Calculated properties

[LDA (VWN)] TaW5 (Cmmm): density of electronic states g(E) within roughly 0.2 eV on either side of the Fermi level = 0.392 states/eV per atom
[PET-OMat-S (machine-learned potential)] Zn5Sn3Se8 (R-3m) (remark: without LO-TO splitting): top zone-centre optical mode = 165 cm⁻¹
[hybrid DFT (HSE06)] BiMg2N (R-3m): average volume per atom = 17.4 Å³/atom
[DFT (PBEsol)] SnNiNb (P6_3/mmc): K_0 = 175 GPa
[PET-MAD-S 1.6 (machine-learned potential)] MoY6O12 (R-3), +3% axial strain in the [11-20] direction: average volume per atom = 13.6 Å³/atom
[DFT (r2SCAN)] rock-salt InP (Fm-3m), +1% biaxial strain in the (110) plane, other dimensions held (remark: without LO-TO splitting): top zone-centre optical mode = 151 cm⁻¹; vs measured: unstrained InP (zinc blende (B3), F-43m): highest zone-centre phonon = 306.9 cm⁻¹ (confocal micro-Raman)
[WC] hawleyite (cadmium sulphide), -0.5% (110) biaxial strain: strain-induced change in total energy = 0.432 meV atom⁻¹, mean biaxial stress (tension positive) = -0.445 GPa
[DFT (r2SCAN)] potassium niobate (Amm2), (010) plane strained biaxially by +1.6%, remaining dimensions unchanged (remark: without LO-TO splitting): top zone-centre optical mode = 614 cm⁻¹; vs measured: unstrained KNbO3 (orthorhombic perovskite, Amm2): highest zone-centre phonon = 601 cm⁻¹ (ceramic, Raman)
[PET-MAD-S 1.6 (machine-learned potential)] AgH3NI (P21/m): formation energy from the elements = -0.39 eV atom⁻¹
[DFT (LDA)] Co2SbAsS2 (P21), +2% uniaxial strain along [001]: strain-induced change in total energy = 5.647 meV atom⁻¹, uniaxial tensile stress (negative in compression) = 6.043 GPa
[PET-OMAD-S (machine-learned potential)] Zn2La2PSbO2 (P4mm), +1.5% axial strain in the [100] direction: lowest optical-branch frequency at the BZ center (negative for an imaginary mode) = 46.73 cm⁻¹
[AM05] Al4SeS5 (P1): average volume per atom = 22.6 Å³/atom